Computed values

When ordered GaAlSe<sub>0.5</sub>S<sub>2.5</sub> in P2/m, no. 10 is calculated with optB86b-vdW, the volume is 20.7 Å³ per atom.
We ran r2SCAN+rVV10 on CaAl2Si2-type BaCd2As2 in P-3m1 and found that its volume is 27.2 Å³ per atom.
When LaCo2Ge2 in I4/mmm is calculated with r2SCAN meta-GGA, the enthalpy of formation is -0.54 eV atom⁻¹.
We ran VASP (PBEsol with hybrid band edges) on Mg-doped (10^16.5 cm⁻³) cubic GaN alloyed with 20% cubic AlN, grown at 950 °C under 10^0 bar of hydrogen with an anion share of 1 and then annealed at 800 °C (remark: hydrogen from H2 or its compound with the anion, whichever gives it the lower chemical potential) and found that its acceptor level E<sub>A</sub> is 0.190 eV.
We ran the learned potential PET-MAD, at its own relaxed structure and not DFT's on La2Nb4Si3 in I4/mmm and found that its mean atomic volume of the MLFF-optimized structure is 21.65 Å³ per atom, its MLIP formation energy (MLIP-relaxed structures) is -0.420 eV atom⁻¹ and its machine-learned force field energy above the hull of competing phases at MLFF-optimised geometries is 234 meV per atom.
When Ca<sub>2</sub>Pd<sub>8</sub>As in P4/mmm, no. 123 is calculated with r2SCAN meta-GGA, the enthalpy of formation is -0.55 eV atom⁻¹.
When TlCl3 in Pnnm is calculated with r2SCAN+rVV10, the ρ is 4.91 g/cm3, the formation energy ΔE<sub>cp</sub> relative to the most competing phases is 25 meV per atom and the crystal binding energy relative to isolated atoms is 2.49 eV atom⁻¹. In experiments on TlCl3 (C2/m), the density is 4.7 g/cm³ (298 K) and the cohesive energy is 209 kcal/mol (298 K).
When ReMn<sub>2</sub>Ni<sub>3</sub> in P4/mmm, no. 123 is calculated with DFT (PBE), the enthalpy of formation is -0.08 eV atom⁻¹.
We ran PET-MAD on LaNiGe<sub>2</sub> (131) in Cmcm, no. 63 and found that its energy of the H<sub>2</sub> dissociation transition state, optimised and evaluated with a machine-learned interatomic potential is -0.28 eV, its MLIP molecular adsorption energy of H<sub>2</sub> (MLIP-relaxed structures) is -0.47 eV and its H<sub>2</sub> dissociation final-state energy E<sub>FS</sub> (adjacent fragments, ML potential energies and geometries) is -0.55 eV.
When SrPrAl<sub>4</sub> in F-43m, no. 216 is calculated with r2SCAN meta-GGA, the enthalpy of formation is -0.40 eV atom⁻¹.
When BaYAuTe<sub>3</sub> in Cmcm, no. 63 is calculated with r2SCAN meta-GGA, the ρ is 6.89 g/cm3, the formation energy ΔE<sub>cp</sub> relative to the most competing phases is -4 meV per atom and the crystal binding energy relative to isolated atoms is 4.19 eV atom⁻¹.
We ran our DFT code (LDA) on the cation-first In<sub>4</sub>PAs<sub>3</sub>/AlGa<sub>3</sub>Sb<sub>4</sub> interface with AlGa<sub>3</sub>Sb<sub>4</sub> under +0.5% strain (remark: positive if it keeps its carrier in the second material) and found that its VBO is 0.381 eV and its conduction band edge discontinuity at the interface is -0.830 eV.
We ran r2SCAN meta-GGA on ordered Cs<sub>0.5</sub>Na<sub>0.5</sub>Pd<sub>2</sub>Ge<sub>2</sub> (100) in Pmc2<sub>1</sub>, no. 26 (alt. termination) and found that its surface energy γ is 0.48 J/m².
When Li<sub>2</sub>Nb<sub>8</sub>Rh<sub>7</sub>Pt<sub>2</sub> (001) in I4/mmm, no. 139 is calculated with r2SCAN+rVV10, the E<sub>vac</sub> − E<sub>F</sub> is 3.03 eV.
When LiReN<sub>2</sub> in P6<sub>3</sub>/mmc, no. 194 is calculated with HSE06 hybrid DFT, the theoretical smallest valence-to-conduction band separation at the same k-point is 2.92 eV.
When Y<sub>2</sub>O<sub>2</sub>(CN<sub>2</sub>) in P-3m1, no. 164 is calculated with a learned potential, on slabs that it relaxed and DFT didn't, the area-weighted surface energy of the Wulff shape (MLIP-relaxed slabs, no DFT relaxation) is 0.91 J/m², the relative area of the predominant {hkl} family on the equilibrium crystal shape (ECS), from MLIP-optimized slabs without DFT reoptimization is 85 %, the flatness of the Wulff polyhedron based on surface slabs relaxed only with a machine-learned force field is 1, the Wulff shape elongation (MLIP-relaxed slabs, no DFT relaxation) is 1.22 and the ECS sphericity from MLFF-relaxed slabs without DFT relaxation is 0.84.
We ran r2SCAN meta-GGA on tetragonal YOF and found that its enthalpy of formation is -4.19 eV atom⁻¹. Experiment gives YOF (R-3m) a formation enthalpy of -1235 kJ/mol (powder, 298 K, oxide melt drop solution calorimetry).
We ran r2SCAN+rVV10 on RbMgP (001) in P4/nmm, no. 129 and found that its surface energy γ is 0.21 J/m².
When orthorhombic perovskite ScAlO<sub>3</sub> (compare: mixture) is calculated with LDA against the same mixture, the LDA decomposition energy (compound minus competing-phase mixture) is 3 meV per atom.
We ran our DFT code (PBEsol) on HfO2: monoclinic HfO2 with 1 Si added, and 1 Hf and 2 O removed, in charge state +2, structure d2ad97 and found that its E − E<sub>initial</sub> is 0.60 eV.
We ran DFT (PBE) on BaSi<sub>2</sub> (11-20) in P6/mmm, no. 191 and found that its surface energy γ is 0.35 J/m².
We ran rev-vdW-DF2 on the (0001) surface of 2H-SnS2 in P-3m1 and found that its VBM depth below vacuum is 6.87 eV. Measurements on SnS2 (P-3m1) find an ionisation energy of 6.44 eV (single crystal, 300 K, slight surface contamination, possible band bending, XPS).
When CoV<sub>2</sub>O<sub>7</sub> in R-3, no. 148 is calculated with r2SCAN+U, the ρ is 3.12 g/cm3 and the formation energy ΔE<sub>cp</sub> relative to the most competing phases is 110 meV per atom.
When complex of a 4-fold coordinated vacancy with neighboring Sn and Sc atoms in Y<sub>2</sub>O<sub>3</sub> for Δμ(O) = −2 eV is calculated with our DFT code (r2SCAN, Freysoldt), the trap depth E<sub>t</sub> for the first electron is 2.86 eV and the vertical trap depth of the first electron is 4.36 eV.
When H<sub>i</sub> in LiCu<sub>2</sub>I<sub>3</sub> in Imm2, no. 44 is calculated with the study of a defect in HSE06 (on r2SCAN+rVV10's structures), the HSE06 donor ionization energy is 2.73 eV, the HSE06 defect acceptor level above the VBM is 0.71 eV and the HSE06-calculated depth ΔE of the deepest defect level from the closer of E<sub>c</sub> and E<sub>v</sub> is 0.71 eV.
When Os<sub>4</sub>B<sub>5</sub> in P6<sub>3</sub>/mmc, no. 194 is calculated with r2SCAN meta-GGA, the ρ is 15.18 g/cm3, the formation energy ΔE<sub>cp</sub> relative to the most competing phases is 47 meV per atom and the crystal binding energy relative to isolated atoms is 7.28 eV atom⁻¹.
When ThRu<sub>2</sub>GeP in I4mm, no. 107 is calculated with r2SCAN meta-GGA, the ρ is 10.29 g/cm3, the formation energy ΔE<sub>cp</sub> relative to the most competing phases is -10 meV per atom, the crystal binding energy relative to isolated atoms is 6.10 eV atom⁻¹ and the D(E<sub>F</sub>) is 0.36 per eV per atom.
We ran r2SCAN meta-GGA on D019 Fe<sub>3</sub>Sn and found that its enthalpy of formation is 0.06 eV atom⁻¹.
We ran r2SCAN meta-GGA on Dy<sub>2</sub>Tm<sub>3</sub>Pd<sub>2</sub>Tl in I-42m, no. 121 and found that its enthalpy of formation is -0.65 eV atom⁻¹.
We ran DFT (PBE) on B1 InSe (331) and found that its surface energy γ is 0.15 J/m².
When Hg<sub>2</sub>GeO<sub>4</sub> in I4<sub>1</sub>/a, no. 88 is calculated with r2SCAN+rVV10, the enthalpy of formation is -1.01 eV atom⁻¹.
We ran r2SCAN+rVV10 on ScInSeBr<sub>2</sub> in Pnma, no. 62 and found that its volume is 28.1 Å³ per atom.